First-principles data

Crystal; Space group; Theory; V/N [Å³/atom]; measured
Cd5Zr2Se4Cl10; P2; r²SCAN+rVV10; 27.7; -
HfTa15O35; Pm, monoclinic; DFT (r2SCAN); 13.9; -
BaSmNi2O6; P4/mmm; DFT (r2SCAN); 11.2; -
Zr2TcAl; P4/mmm, tetragonal; DFT (r2SCAN); 18.5; -
Ag2WO4 (disilver tungstate); Pmn21, orthorhombic; DFT (r2SCAN); 15.4; -
K3Nb2V3O14; P31m, trigonal; DFT (r2SCAN); 15.4; -
Tl4V2O7 (thallium pyrovanadate); R-3m, rhombohedral; DFT (r2SCAN); 23.0; Tl4V2O7 (P-3m1): volume 18.17 Å³/atom (293 K, diffraction)
AgBSe2; I-42d, tetragonal; r²SCAN+rVV10; 18.8; -
BaSrGeO4; Pnma, orthorhombic; DFT (r2SCAN); 15.7; -
CoTh2N3; Immm, orthorhombic; DFT (r2SCAN); 14.1; -
Cs2RbInF6; Fm-3m, cubic; DFT (r2SCAN); 21.2; -
pseudobrookite-type dialuminium titanium pentaoxide; -; DFT (r2SCAN); 10.2; -
RbAgTe; Pnma; HSE06+D3; 28.5; -
BaPtS2; P4/mbm, tetragonal; r²SCAN+rVV10; 22.9; -
Hg3ZrTe2Br6; P21/c; r²SCAN+rVV10; 31.8; -
NaAgO2; C2/m, monoclinic; hybrid DFT (HSE06); 13.2; -